DFT results

Ga3As2Sb (Imm2) by DFT-PBEsol => mean nearest-neighbour (NN) spacing 2.480 Å, length of lattice vector a 4.116 Å, unit-cell edge length b 12.33 Å, lattice parameter c 5.801 Å, average of the 4 shortest interatomic distances from the Ga site 2.518 Å
cubic Laves phase ZrCo2 by DFT-PBEsol (remark: doubtful: it includes the strain energy of another functional's geometry) => formation energy from the elements -0.36 eV/atom [experiment: formation enthalpy -107 kJ/mol, or -0.371 eV/atom (298 K, direct synthesis calorimetry)]
fcc Ca (Fm-3m), -2% uniaxial strain along [001] by DFT (r2SCAN) => mean density of states in a window of roughly ±0.2 eV centred on E_F 1.194 states/eV per atom, elastic strain energy 0.352 meV/atom, uniaxial stress σ (positive in tension) -0.139 GPa
2H-WSe2 by rev-vdW-DF2 => softest optical mode frequency at q = 0 (negative if unstable) 22.32 cm^-1
Ca2BiNbO6 (I4/m), with the lattice vectors of Sr2BiNbO6 by DFT (r2SCAN) => electron effective mass m* 0.63 m_0
TiSi2-type RuAl2, [100] axis strained uniaxially by +1% by r2SCAN0 => calculated lowest direct bandgap 2.530 eV
MgGeN2 (R-3m) by DFT-PBE => directionally averaged hole effective mass (harmonic mean) 0.699 m_0, VRH shear modulus G 141.6 GPa, E_VRH 338.6 GPa, C11 425.4 GPa, C12 108.0 GPa
PbSO4 (Pmn21) by AM05 (remark: doubtful) => directionally averaged hole effective mass (harmonic mean) 0.807 m_0